1. Mg2SCl2 (space group R-3m): optB86b-vdW energy of formation -1.88 eV/atom
2. Si supercell with 1 Si removed and 1 C and 2 N inserted (structure 168361): our DFT code (PBEsol) energy from the start 1.62 eV
3. NbAu₃Se₄ (space group P4̄3m, no. 215): r2SCAN+rVV10 density 7.69 g/cm³, energy above competing phases 106 meV/atom, cohesive energy 3.95 eV/atom
4. DyNa₃Cl₆ (space group C2, no. 5): r2SCAN+rVV10 energy of formation -2.36 eV/atom
5. Nb3C2S2 (space group P-3m1), (0001) surface: PET-MAD, on a structure that it relaxed and DFT didn't adsorption energy of H by a learned potential, which relaxed the structure 0.40 eV
6. WSe2, doped with 10^17.1 cm⁻³ Ta, grown at 600 °C with anion share 0.3 and 10^−3.5 bar of hydrogen, annealed at 425 °C: VASP (PBEsol) log10 of the holes per cm³ 17.02, acceptor level 0.0789 eV, log10 of the solubility per cm³ 20.89, supersaturation -1.18 eV
7. ZnBe₃Po₂Te₂ (space group C2, no. 5): HSE06 calculated band gap 2.43 eV
8. lithium-doped ZnTe with a dopant concentration of 10^17.5 cm⁻³, grown at 450 °C and anion share 1: VASP (PBEsol) log10 of the holes per cm³ 17.87, acceptor level 0.0447 eV, log10 of the solubility per cm³ 19.87, supersaturation -0.590 eV
9. (Be, N)-codoped GaAs (10^15.5 and 10^18.2 cm⁻³, respectively) grown at 600 °C and an anion share of 0.5: HSE (33% exact exchange) defect energies with PBEsol corrections in mass action log10 of the holes per cm³ 15.50
10. BiAgP₂S₆ (space group P1̄, no. 2): HSE06+D3 calculated band gap 1.97 eV; vs observed: band gap 1.7 eV (powder, 295 K, diffuse reflectance)
11. YbThIr (space group Cmcm): r2SCAN+rVV10 density 12.36 g/cm³, energy above competing phases 40 meV/atom, cohesive energy 6.08 eV/atom, states at Fermi level 0.85 per eV per atom
12. BaYCuPo3 (space group Cmcm): r2SCAN+rVV10 net moment 0.00 μB/atom
13. fourfold-coordinated vacancy in ZrO₂ at Δμ(O) = −4 eV: VASP (PBEsol, Makov-Payne) relaxation energy of the first electron 0.976 eV, optical depth of the first electron 2.40 eV, correlation energy U 0.334 eV, binding energy 0.000 eV
14. silver-doped SnSe with a dopant concentration of 10^19.6 cm⁻³, grown at 495 °C and anion share 1: VASP (PBEsol with hybrid band edges) log10 of the holes per cm³ 19.58, log10 of the compensating charge per cm³ 17.58, supersaturation 0.113 eV
15. strontium iodate (Sr(IO₃)₂) (space group Aea2, no. 41): r2SCAN+rVV10 energy of formation -1.19 eV/atom; vs observed: Sr(IO3)2 (P-1): formation enthalpy -1019.2 kJ/mol (298 K)
16. TiN: the TiN(001) surface with 3 Al added and 1 N removed, structure 77db0d: our DFT code (PBEsol) energy from the start 0.63 eV
17. hexagonal 4H-SiC with B at a doping level of 10^18.5 cm⁻³ (growth conditions: 1500 °C, anion share 1): our DFT code (r2SCAN) log10 of the holes per cm³ 17.79, acceptor level 0.165 eV, log10 of the compensating charge per cm³ 12.88, supersaturation -0.175 eV
18. Mg-doped CuAlO₂ (10^17.5 cm⁻³) grown at 890 °C with an anion share of 1 and a Cu share of 1: HSE06 defect energies with PBEsol corrections (remark: an upper limit) log10 of the compensating charge per cm³ 12
19. ZrOs (space group Pm-3m): r2SCAN density 13.33 g/cm³, cohesive energy 7.49 eV/atom, states at Fermi level 0.185 per eV per atom
20. PdTa2S6 (space group C2/m): r2SCAN+rVV10 density 6.25 g/cm³, energy above competing phases -29 meV/atom, cohesive energy 5.38 eV/atom, states at Fermi level 0.07 per eV per atom
21. BaPbTe2 (space group R-3m), (10-14) surface: r2SCAN+rVV10 surface energy 0.34 J/m2
22. hafnium nickel tin half-Heusler, Oᵢ: r2SCAN binding energy of one added O atom 1.71 eV, volume that one added O atom takes up 11.8 Å³, change of the cell's net moment with one O atom added 0.00 μB
23. MgKP (space group P4/nmm, no. 129): r2SCAN+U, at the ground state's structure estimated depth of Eu²⁺'s 5d level below the conduction band 0.91 eV
24. příbramite (copper antimony diselenide) (space group Pnma, no. 62): PBE volume 24.6 Å³/atom
25. OsBa₂O₄ (001) surface (space group I4/mmm, no. 139): r2SCAN+rVV10 work function 1.16 eV
26. GaAgTeS (space group Cc, no. 9): r2SCAN+rVV10 density 5.53 g/cm³, energy above competing phases 27 meV/atom, cohesive energy 3.38 eV/atom
27. BN: monolayer hexagonal BN with 3 C added and 1 N removed, structure 531e73: our DFT code (PBEsol) energy from the start 2.28 eV
28. HfAsS₄ (space group Pm, no. 6): r2SCAN+rVV10 calculated least direct gap 0.43 eV
29. Sn₄TeSe₃ (space group Pm, no. 6): HSE06 calculated band gap 0.77 eV
30. iridium monoboride (IrB) (space group P6₃/mmc, no. 194), (101̄2) slab: PBE work function 5.17 eV
31. CdTe:Cu,O with 25% MgTe ([Cu] = 10^16.7 cm⁻³, [O] = 10^17.4 cm⁻³, growth temperature 700 °C, anion share 0): VASP (PBEsol) acceptor level 0.150 eV
32. thallium(I) fluoride (TlF) (space group P4/nmm, no. 129): r2SCAN+rVV10 energy of formation -1.89 eV/atom; vs observed: TlF (Pbcm): formation enthalpy -324.7 kJ/mol (298 K)